Pt$_7$Ni$_4$ (No. 2) (biaxially strained by +2% in the (010) plane, cell otherwise fixed) was studied in PBEsol+DMFT, where its largest paramagnetic-state d-shell local moment at long times equals 0.456 Bohr magnetons, its largest instantaneous d-shell magnetic moment equals 1.064 Bohr magnetons and its mass enhancement m*/m equals 1.693.
Within HSE06, C$_6$H$_{18}$Cr$_2$N$_{12}$ (No. 148) ([1$\bar{1}$00] axis strained uniaxially by +0.8%) is found to have a magnetization M of 0.16 μB/atom.
Within M06-SX, Sr$_2$CuInO$_3$S (No. 129) is found to have a calculated E$_{gap}$ of 2.37 eV. In the lab, it shows a band gap of 2.29 eV (powder, diffuse reflectance).
TaZrTi$_2$O$_8$ (No. 89) was studied in PBEsol+DMFT (remark: doubtful: the run may have ended in a false, metastable or unconverged electronic or spin state), where its largest paramagnetic-state d-shell local moment at long times equals 0.159 Bohr magnetons, its largest instantaneous d-shell magnetic moment equals 1.119 Bohr magnetons and its mass enhancement m*/m equals 1.028.
Within HSE12s, TiRuNi$_2$Ge$_2$ (No. 99) is found to have a density of electronic states g(E) within roughly 0.2 eV on either side of the Fermi level of 0.496 states/eV per atom, an elastic stiffness coefficient c$_{11}$ of 204.3 GPa, an elastic stiffness coefficient c$_{12}$ of 216.1 GPa, an elastic stiffness coefficient c$_{13}$ of 158.8 GPa, an elastic stiffness coefficient c$_{33}$ of 277.1 GPa and an elastic stiffness coefficient c$_{44}$ of -463.4 GPa.
Ru$_3$GaGe$_2$ (No. 187) was studied in HSEsol (remark: doubtful: it includes the strain energy of another functional's geometry), where its total energy with respect to the P6/mmm configuration with 60% unlike-atom pairs equals 105.5 meV per atom.
Ba$_2$SnTiO$_6$ (No. 225) was studied in MACE-MPA-0 (machine-learned potential), where its formation energy per atom equals -2.78 eV per atom.
Ag$_2$Cu$_3$ (No. 166) (in the Rh$_2$Cu$_3$ lattice) was studied in r2SCAN, where its elastic stiffness coefficient c$_{33}$ equals 333.3 GPa, its elastic stiffness coefficient c$_{44}$ equals 48.91 GPa, its Poisson's ratio (Voigt–Reuss–Hill average) equals 0.381, its longitudinal sound velocity v$_l$ (polycrystalline) equals 5.269 km/s, its transverse acoustic velocity v$_T$ in polycrystalline form equals 2.310 km/s and its elastic Debye temperature θ$_D$ equals 334.0 K.
Within PBEsol, Y$_2$Sc$_2$BiSe$_3$ (No. 65) is found to have a density of electronic states g(E) within roughly 0.2 eV on either side of the Fermi level of 0.476 states/eV per atom, a Hill-averaged shear modulus G$_H$ of 39.24 GPa, a Hill Young's modulus E$_H$ of 101.1 GPa, a Poisson's ratio (Voigt–Reuss–Hill average) of 0.288, a longitudinal sound velocity v$_l$ (polycrystalline) of 4.538 km/s and a transverse acoustic velocity v$_T$ in polycrystalline form of 2.477 km/s.
Within PBEsol, Ag$_8$Zr (No. 139) is found to have a lowest ω$_{opt}$(Γ) (< 0 if imaginary) of 87.12 cm⁻¹.
V$_3$W$_4$ (No. 148) was studied in PET-OMAD-S (machine-learned potential), where its volume equals 14.5 Å³/atom.
Ti$_3$Ga$_4$ (No. 71) was studied in PBEsol, where its density equals 6.487 g cm⁻³, its mean NN distance equals 2.548 Å, its cell length a equals 3.030 Å, its b-axis lattice constant equals 4.066 Å, its c equals 17.56 Å and its average distance from the Ti site to the atoms in its nearest-neighbour shell equals 2.804 Å.
Within r2SCAN, CdHg$_2$Zn$_2$S$_5$ (No. 160) is found to have an elastic stiffness coefficient c$_{33}$ of 122.2 GPa, an elastic stiffness coefficient c$_{44}$ of 16.99 GPa, a Poisson's ratio (Voigt–Reuss–Hill average) of 0.358, a longitudinal sound velocity v$_l$ (polycrystalline) of 3.975 km/s, a transverse acoustic velocity v$_T$ in polycrystalline form of 1.870 km/s and an elastic Debye temperature θ$_D$ of 219.8 K.
Within HSE06, BiNbO4 (Cmc21) (+2% uniaxial strain along [100]) is found to have a volume of 13.9 Å³/atom. As measured, unstrained BiNbO4 (P-1) has a volume of 13.55 Å³/atom (diffraction).
AuSnBi (No. 5) was studied in HSE06, where its calculated E$_{gap}$ equals 0.00 eV.
Within r2SCAN0, LuSc3O6 (R-3) is found to have a photon energy at which the absorption coefficient reaches 10 μm⁻¹ of 7.417 eV, a reflectivity at 589 nm of 9.310 %, a RI at 589 nm of 1.878, a k at 589 nm of 0.000, a RI at 193 nm of 2.218 and a k at 193 nm of 0.000.
CSe2 (Pa-3) was studied in HSE06 (remark: doubtful: it includes the strain energy of another functional's geometry), where its energy relative to the Pbcn phase equals -6.49 meV per atom.
MnRu$_2$As (No. 123) (++− spin pattern) was studied in PBEsol, where its magnetization M equals 0.27 μB/atom.
Within PBEsol, Sr$_3$Ni$_2$O$_5$ (No. 65) is found to have a magnetization M of 0.07 μB/atom.
In$_2$SnS (No. 1) was studied in HSE06, where its calculated E$_{gap}$ equals 0.00 eV.
Within r2SCAN+SOC, Ta3V3In2 (I4mm) is found to have a volume of 17.1 Å³/atom.
Hf$_3$Pt (No. 63) was studied in PBEsol, where its elastic Debye temperature θ$_D$ equals 180.6 K.
Within PET-OMat-S (machine-learned potential), TiMnPdCd (No. 47) ((010) in-plane biaxial strain of -0.75%) (remark: doubtful: it relaxed to a cell whose proportions differ from the given one's by over 8%) is found to have a total energy per atom referenced to zero strain of 0.910 meV per atom and an average in-plane stress (tensile positive) of -1.271 GPa.
Within SevenNet-0 (machine-learned potential), FePd$_8$ (No. 139) is found to have a Hill-averaged shear modulus G$_H$ of 42.81 GPa, a Hill Young's modulus E$_H$ of 117.8 GPa, an elastic stiffness coefficient c$_{11}$ of 226.6 GPa, an elastic stiffness coefficient c$_{12}$ of 93.81 GPa, an elastic stiffness coefficient c$_{13}$ of 147.3 GPa and an elastic stiffness coefficient c$_{33}$ of 188.5 GPa.
distrontium silicate (Sr$_2$SiO$_4$) (No. 139) was studied in RPA@r2SCAN (remark: doubtful: it includes the strain energy of another functional's geometry), where its formation energy per atom equals -3.13 eV per atom. In experiments on Sr2SiO4 (phase not stated), the formation enthalpy is -2304.5 kJ/mol (298 K).
Within LDA, CrHfF6 (I4/mmm) is found to have a largest atomic spin magnetic moment of 3.434 Bohr magnetons, a magnetocrystalline anisotropy energy (positive for an easy axis) of 0.158 meV per atom, a magnetocrystalline anisotropy energy density (positive for an easy axis) of 1.555 MJ/m³ and an orbital contribution to the magnetic moment of the most magnetic element of -0.079 Bohr magnetons.
Within PBEsol, KAlO2 (Pbca) is found to have a static dielectric constant ε$_0$ of 8.2.
Mg$_2$CuScS$_4$ (No. 121) was studied in optB88-vdW, where its formation energy per atom equals -1.56 eV per atom.
Within rVV10, C$_{12}$H$_6$Te$_6$ (No. 15) is found to have a hole effective mass m$_h$* harmonically averaged over directions of 0.831 m_e.
Cd$_6$Cu (No. 148) (in the Ag$_6$Cu lattice) was studied in r2SCAN+SOC, where its density of electronic states g(E) within roughly 0.2 eV on either side of the Fermi level equals 0.296 states/eV per atom.
K2Cd2STeSe (Cm) was studied in PBEsol0, where its calculated E$_{gap}$ equals 2.81 eV.
Within MACE-MPA-0 (machine-learned potential), La$_4$Ge$_2$SSe (No. 74) (Imma ordered phase, 46% dissimilar pairs) is found to have a total energy with respect to the P2/m-ordered phase of -1.583 meV per atom.